Simulation summary

Nb3W3Mo2 (Cmm2) by DFT (PBEsol) -> mean atomic volume 16 A^3/atom
ZnGaAlSe3Te (P1) by DFT (PBEsol) -> mean atomic volume 25 A^3/atom
Ni2GeO4 (Fd-3m), at 7.5 GPa by DFT (r2SCAN) -> mean atomic volume 10 A^3/atom
Rh5Sn3 (Cmmm), ε_biax = -3.6% in the (001) plane by DFT (PBEsol) -> mean atomic volume 15 A^3/atom
Ni4Co2AuIn3 (Pm), -0.75% biaxial strain in the (001) plane by SevenNet-l3i5 (machine-learned potential) -> mean atomic volume 16 A^3/atom
TaAu5 (P4/mmm), +1.5% uniaxial strain along [100] by optB88-vdW -> mean atomic volume 18 A^3/atom
Au3AgIn3Sb2 (I-4m2), ε_biax = -3% in the (110) plane by DFT (PBEsol) -> mean atomic volume 23 A^3/atom
bismuth tungstate (C2/m), ε_biax = -1% in the (100) plane by PET-OMAD-S (machine-learned potential) -> mean atomic volume 14 A^3/atom; vs experiment: unstrained Bi2WO6 (C2/m): volume 14.40 Å³/atom (diffraction)
ordered Si0.5Sn0.5 (P63mc) by DFT (PBEsol) -> mean atomic volume 27 A^3/atom
UGa2 (P6/mmm) by BEEF-vdW (remark: doubtful: the cell's symmetry or starting geometry may have kept it from a lower structure) -> mean atomic volume 20 A^3/atom; vs experiment: volume 20.52 Å³/atom (diffraction)
TiPt2Al (P4/mmm), -2% biaxial strain in the (001) plane by rev-vdW-DF2 -> mean atomic volume 15 A^3/atom
Ga3AlPAs3 (P3m1) by GFN1-xTB (tight binding) -> mean atomic volume 23 A^3/atom
Lu3PbC (Pm-3m) by DFT (LDA) -> mean atomic volume 20 A^3/atom
Ta3B2 (P4/mbm) by DFT (r2SCAN) -> mean atomic volume 13 A^3/atom
NiAs-type IrSn (P63/mmc), at 6 GPa by r²SCAN+rVV10 -> mean atomic volume 19 A^3/atom; vs experiment: IrSn (P63/mmc) at ambient pressure: volume 19.05 Å³/atom (diffraction)
TaWAl10 (P312) by hybrid DFT (HSE06) -> mean atomic volume 16 A^3/atom